Computed values

Formula; Space group; System; Functional; Volume [Å³/atom]; measured
HfTiN2; P4/mmm; -; PBE; 11; -
Co3Fe; C2/m; (001) plane strained biaxially by -1.2%; MEAM (force field); 11; -
alpha-aluminum; -; under 12 GPa; PBEsol; 14; Al (Fm-3m) at ambient pressure: volume 16.41 Å³/atom (diffraction)
molybdenum monoarsenide; P63/mmc; -; r2SCAN; 16; -
Fe2RhNi5; Pmmm; -; PBE; 12; -
C49 hafnium disilicide; Cmcm; -; MACE-MPA-0 (machine-learned potential); 16; volume 16.23 Å³/atom (diffraction)
Zn2InAl3O8; Cm; -; SevenNet-l3i5 (machine-learned potential); 11; -
Heusler LiPd2Ge; -; -; PW91; 14; -
W2CuPt; Pmm2; -; SevenNet-l3i5 (machine-learned potential); 15; -
L12 Mg3Sn; -; -; PW91; 23; -
wurtzite GaN; P63mc; at 4 GPa; PET-MAD-S 1.6 (machine-learned potential); 11; GaN (P63mc) at ambient pressure: volume 11.52 Å³/atom (diffraction)
Pb3ZrTi2O9; Pmm2; (010) plane strained biaxially by -1.5%; PBEsol; 13; -
ScTiAl2O6; R3; -; PBEsol; 10; -
Mn2PtNi5; Cmmm; under uniaxial strain of +2% in the [100] direction; PET-OMat-S (machine-learned potential); 12; -
Mg4SSe3; Pm; under uniaxial strain of -3.6% in the [001] direction; vdW-DF-cx; 26; -
wurtzite zinc sulfide; P63mc; -; PBE; 20; volume 19.81 Å³/atom (diffraction)
Li2AuGa; F-43m; under 5 GPa; PBE; 14; Li2AuGa (F-43m) at ambient pressure: volume 14.81 Å³/atom (diffraction)
B3 zinc oxide; -; (111) plane strained biaxially by -0.5%; PBE; 12; unstrained ZnO (P63mc): volume 11.90 Å³/atom (298 K, diffraction)
tetragonal Ruddlesden-Popper Sr3Hf2O7; -; under 2.5 GPa; PET-MAD-S 1.6 (machine-learned potential); 14; -
SiGe; Pmma; -; PET-MAD-S 1.6 (machine-learned potential); 21; -
RbAg3O2; P-3m1; -; PBE; 26; -
Ta2Al3C4; P63/mmc; -1% uniaxial strain along [1-100]; PBEsol; 11; -
B11 ZrAg; P4/nmm; -; PBEsol; 19; volume 19.85 Å³/atom (diffraction)
Sr3Ru2SnO9; P4/mmm; +1% biaxial strain in the (110) plane; PBE; 13; -